{"compound": "orthorhombic In₂AlCo₆Zr₃", "space_group": "No. 71", "method": "DFT-r2SCAN", "mean interatomic distance between indium and its 8 nearest neighbouring atoms [Å]": 2.716}
{"compound": "stannite ZnCu₂GeSe₄", "space_group": "No. 121", "system": "-2% biaxial strain in the (001) plane", "method": "MACE-MPA-0 (machine-learned potential)", "min. optical phonon freq. at Γ (imag. as negative) [cm-1]": 61.32}
{"compound": "Cu2As", "space_group": "Fm-3m", "system": "on the lattice of Rh2As", "method": "DFT-PBEsol", "min. optical phonon freq. at Γ (imag. as negative) [cm-1]": 128.5, "total EPC strength λ": 0.487, "mean free path le of conduction electrons at room temperature [nm]": 7.483}
{"compound": "trigonal GeSnS₃Te", "space_group": "No. 156", "method": "rev-vdW-DF2", "V/N [A^3/atom]": 23.0}
{"compound": "eta-Sn₄Au", "space_group": "No. 68", "system": "-0.8% uniaxial strain along [001]", "method": "DFT-PBEsol", "remark": "without LO-TO splitting", "highest optical phonon frequency at Γ [cm-1]": 141}
{"compound": "orthorhombic AlCuPd₂", "space_group": "No. 65", "method": "r²SCAN-L", "remark": "doubtful: it includes the strain energy of another functional's geometry", "E_form [eV atom⁻¹]": -0.55}
{"compound": "cubic Sn₃AlRu₄", "space_group": "No. 229", "method": "DFT-PBEsol", "polycrystalline longitudinal elastic wave velocity vl [km s⁻¹]": 5.573, "polycrystalline transverse sound velocity [km s⁻¹]": 2.966, "θD from elastic constants [K]": 395.8}
{"compound": "orthorhombic PtLaC₂", "space_group": "No. 38", "method": "DFT-HSE06", "calculated band gap [eV]": 0.00}
{"compound": "cubic InRu₂Ta", "space_group": "No. 225", "method": "MACE-MPA-0 (machine-learned potential)", "E_form [eV atom⁻¹]": -0.33}
{"compound": "rhombohedral Cd₃BeS₂Se₂", "space_group": "No. 160", "method": "DFT-PBEsol", "θD from elastic constants [K]": 226.6}
{"compound": "rhombohedral TaS₂", "space_group": "No. 166", "method": "DFT (LDA)", "D(E) averaged from about 0.4 eV below to about 0.4 eV above EF [states/eV per atom]": 0.470}
{"compound": "GaNbO4", "space_group": "I-4", "method": "DFT-r2SCAN", "elastic stiffness c33 [GPa]": 46.60, "elastic stiffness c44 [GPa]": 13.04, "isotropic Poisson ratio (VRH)": 0.248, "polycrystalline longitudinal elastic wave velocity vl [km s⁻¹]": 4.068, "polycrystalline transverse sound velocity [km s⁻¹]": 2.356, "θD from elastic constants [K]": 266.5}
{"compound": "Ni2MnCu", "space_group": "C2/c", "method": "DFT-r2SCAN", "remark": "not the ground state", "mean interatomic distance between copper and its 12 nearest neighbouring atoms [Å]": 2.547, "mean interatomic distance between manganese and its 12 nearest neighbouring atoms [Å]": 2.558}
{"compound": "orthorhombic Rh₆AlHf₂Sc₃", "space_group": "No. 71", "system": "-1.2% biaxial strain in the (010) plane", "method": "DFT-r2SCAN", "remark": "without LO-TO splitting", "highest optical phonon frequency at Γ [cm-1]": 277}
{"compound": "CdTi", "space_group": "P-6m2", "method": "DFT-HSE06", "remark": "doubtful: it includes the strain energy of another functional's geometry", "E_form [eV atom⁻¹]": 0.02}
{"compound": "rhombohedral CdI₂", "space_group": "No. 166", "lab value": "CdI2 (P3m1): volume = 35.47 Å³/atom (diffraction)", "method": "vdW-DF3-opt2", "V/N [A^3/atom]": 35.8}
{"compound": "monoclinic InLa₂NaTe₄", "space_group": "No. 10", "method": "DFT-HSE06", "calculated lowest direct bandgap [eV]": 1.291}
{"compound": "beta-MoB", "space_group": "No. 63", "system": "-1.6% biaxial strain in the (001) plane", "lab value": "unstrained MoB (I41/amd): volume = 10.23 Å³/atom (diffraction)", "method": "DFT-r2SCAN", "V/N [A^3/atom]": 10.1}
{"compound": "hexagonal Zn₄Cu₂GeSi", "space_group": "No. 187", "method": "DFT-r2SCAN", "V/N [A^3/atom]": 14.7}
{"compound": "monoclinic Ca₄TeSF₄", "space_group": "No. 12", "method": "DFT-PBEsol", "calculated band gap [eV]": 2.18}
{"compound": "cubic Hg₃Te₂I₂", "space_group": "No. 199", "method": "vdW-DF-cx", "min. optical phonon freq. at Γ (imag. as negative) [cm-1]": 17.05}
{"compound": "B2NP", "space_group": "P3m1", "method": "DFT-PBEsol", "elastic stiffness c44 [GPa]": 167.4, "isotropic Poisson ratio (VRH)": 0.166, "hardness (Vickers, empirical estimate) [GPa]": 29.11, "polycrystalline longitudinal elastic wave velocity vl [km s⁻¹]": 12.30, "polycrystalline transverse sound velocity [km s⁻¹]": 7.785, "θD from elastic constants [K]": 1240}
{"compound": "BeCdSe2", "space_group": "P-4m2", "method": "r²SCANh", "calculated band gap [eV]": 2.57}
{"compound": "trigonal InCuPd₄", "space_group": "No. 156", "method": "DFT-HSE06", "remark": "doubtful: it includes the strain energy of another functional's geometry", "E_form [eV atom⁻¹]": -0.04}